Calculated properties

Task: estimate the r2SCAN result for Fe5Ni3 in P4/mmm.
Answer: volume 11.4 Å³/atom

Q: What does r2SCAN give for zincblende ZnS?
A: The volume is 19.6 Å³/atom.
Experiment gives it a volume of 20.51 Å³/atom (diffraction).

Q: What does r2SCAN give for SrMg2Zn3 in Cmcm?
A: The volume is 22.4 Å³/atom.

Task: estimate the HSE06 result for Sn2O3 in R-3.
Answer: volume 18.8 Å³/atom

Q: What does PBEsol give for enargite-type Cu3PS4?
A: The volume is 16.7 Å³/atom.
Measurements on Cu3PS4 (Pmn21) find a volume of 17.52 Å³/atom (diffraction).

Q: What does r2SCAN+rVV10 give for YNiGa in Pnma?
A: The volume is 17.6 Å³/atom.

Task: estimate the r2SCAN+U result for CuCrF6 in R-3.
Answer: volume 11.1 Å³/atom

Task: estimate the r2SCAN result for high-temperature LaBO3.
Answer: volume 12.9 Å³/atom
In experiments on LaBO3 (P21/m), the volume is 12.86 Å³/atom (diffraction).

Task: estimate the r2SCAN+rVV10 result for CuSn2Sb3 in R3m.
Answer: volume 25.7 Å³/atom

Task: estimate the r2SCAN+rVV10 result for spinel CuRh2Se4.
Answer: volume 19.3 Å³/atom

Q: What does r2SCAN give for Li4Nb2O5 in Cmmm?
A: The volume is 9.9 Å³/atom.

Task: estimate the r2SCAN+rVV10 result for DyPt2Ge2 in I4/mmm.
Answer: volume 18.2 Å³/atom

Q: What does r2SCAN+rVV10 give for Pt4Si in P4/nmm?
A: The volume is 15.2 Å³/atom.

Q: What does r2SCAN give for GdZnAl in P63/mmc?
A: The volume is 21.0 Å³/atom.

Q: What does r2SCAN give for Ca2PbSiN4 in I-42m?
A: The volume is 15.1 Å³/atom.

Q: What does r2SCAN give for FeAl6Ge2 in P-62m?
A: The volume is 15.8 Å³/atom.